GeSi<sub>2</sub>C<sub>2</sub>Sn (#44)
functional: MACE-MPA-0 (machine-learned potential)
remark: doubtful: it relaxed to a cell whose proportions differ from the given one's by over 8%
volume: 15.3 Å^3/atom

Pt2CuAl (I-4m2)
functional: DFT-PBEsol
volume: 13.9 Å^3/atom

NaMnH<sub>3</sub> (#221), +0.75% biaxial strain in the (111) plane
functional: DFT-PBEsol
remark: not the ground state
volume: 10.2 Å^3/atom

MgScSe<sub>2</sub>I (#119), at 3 GPa
functional: PET-OMAD-S+D3(BJ) (machine-learned potential)
volume: 26.1 Å^3/atom

Ge3SiO8 (C2/m), -1% uniaxial strain along [001]
functional: PET-OMAD-S (machine-learned potential)
volume: 9.0 Å^3/atom

CoPtSi<sub>4</sub> (#166)
functional: DFT-r2SCAN
volume: 14.2 Å^3/atom

WP (#187), -1.5% biaxial strain in the (0001) plane
functional: DFT-PBEsol
volume: 14.0 Å^3/atom
experimental value: unstrained WP (Pnma): volume = 14.39 Å³/atom (diffraction)

La2Zr2O7 (Fd-3m), -1% uniaxial strain along [110]
functional: DFT-PBEsol
volume: 14.0 Å^3/atom
experimental value: unstrained La2Zr2O7 (Fd-3m): volume = 14.26 Å³/atom (diffraction)